* GaB3N4 (Pm, no. 6): r²SCAN average volume per atom 8 Å³/atom
* Ca2NiPd (Immm, no. 71): HSE06 average volume per atom 21 Å³/atom
* ordered CsBa0.5Sr0.5Cl3 (P4/m, no. 83): BEEF-vdW average volume per atom 40 Å³/atom
* IBr (Cmcm, no. 63): PBEsol+D3 (remark: doubtful: it relaxed to a cell whose proportions differ from the given one's by over 8%) average volume per atom 32 Å³/atom
* AuGaTeSe (I212121, no. 24): PBEsol average volume per atom 27 Å³/atom
* Sr2AgAs (R-3m, no. 166): MACE-MPA-0 (machine-learned potential) average volume per atom 34 Å³/atom
* La3Ni2Au (P4/mmm, no. 123): MACE-MPA-0 (machine-learned potential) average volume per atom 24 Å³/atom
* BN (F-43m), -1% uniaxial strain along [111]: non-SCC DFTB (tight binding) average volume per atom 6 Å³/atom [measured: unstrained BN (F-43m): volume = 5.91 Å³/atom (diffraction)]
* Ag3PO4 (P-3m1, no. 164), uniaxially strained by +1% along [11-20]: PET-OMAD-S (machine-learned potential) average volume per atom 14 Å³/atom [measured: unstrained Ag3PO4 (P-43n): volume = 13.68 Å³/atom (diffraction)]
* RhSn (P63/mmc, no. 194): BEEF-vdW average volume per atom 20 Å³/atom [measured: RhSn (P213): volume = 16.90 Å³/atom (diffraction)]
* Al3PAs2 (P63mc, no. 186): r²SCAN average volume per atom 22 Å³/atom
* InPdCu2Sn8 (I4/mmm, no. 139): HSE12s average volume per atom 25 Å³/atom
* MnZrO3 (R-3, no. 148): HSE06 average volume per atom 12 Å³/atom
* LaCN2Br (P21/m, no. 11): r²SCAN average volume per atom 17 Å³/atom
* CaMg2Al2 (I4/mmm, no. 139): HSE06 average volume per atom 24 Å³/atom
* Mg5S3Se2 (Cm), -2.4% biaxial strain in the (001) plane: PBEsol average volume per atom 23 Å³/atom
* FeCo3Cu2 (P2/m, no. 10): PBEsol average volume per atom 11 Å³/atom
* AgAlSe2O8 (C2/m): PBEsol average volume per atom 13 Å³/atom
* AuAg (P-3m1, no. 164): r²SCAN average volume per atom 17 Å³/atom
* In5GaAs2Sb4 (C2, no. 5), ε_biax = +1.5% in the (001) plane: r²SCAN average volume per atom 32 Å³/atom
* NaLaLi2Cl6 (R3, no. 146): r²SCAN average volume per atom 24 Å³/atom
* AlB3N4 (P-4m2, no. 115), ε_biax = +2.4% in the (001) plane: SG4 average volume per atom 7 Å³/atom
* ZnInGaZrN4 (Pm, no. 6): optB88-vdW average volume per atom 14 Å³/atom
* ordered Cs0.5Rb0.5HCl2 (I422, no. 97): SevenNet-0 (machine-learned potential) average volume per atom 30 Å³/atom
* YSc3O8 (Cm, no. 8): r2SCAN+D3(BJ) average volume per atom 11 Å³/atom
* Ta2WTi (Fm-3m, no. 225): vdW-DF-cx average volume per atom 17 Å³/atom
* Mg2ScSn (P4/mmm, no. 123), ε_biax = +1.2% in the (001) plane: PBEsol average volume per atom 22 Å³/atom
* RbNa2As (Fm-3m): LDA average volume per atom 25 Å³/atom
* MgZrZn (P4/nmm, no. 129): r²SCAN average volume per atom 20 Å³/atom
* AuAlS2 (R-3m, no. 166): r2SCAN+D4 average volume per atom 19 Å³/atom
* SnSeTe (P63mc, no. 186): rVV10 (remark: doubtful: it relaxed to a cell whose proportions differ from the given one's by over 8%) average volume per atom 30 Å³/atom
* HgB2Si8N8 (P-3m1): r2SCAN+D3(BJ)-ATM average volume per atom 19 Å³/atom